[HSEsol] Cr3NbHf2N6 (P3m1), at a pressure of 10 GPa: theoretical Eg = 0.00 eV
[SCAN0] Hg2GeTe4 (I-42m): theoretical Eg = 1.72 eV [experimental value: Hg2GeTe4 (I-4): band gap = 0.4 eV (polycrystal, Goldsmid-Sharp estimate from the measured Seebeck maximum)]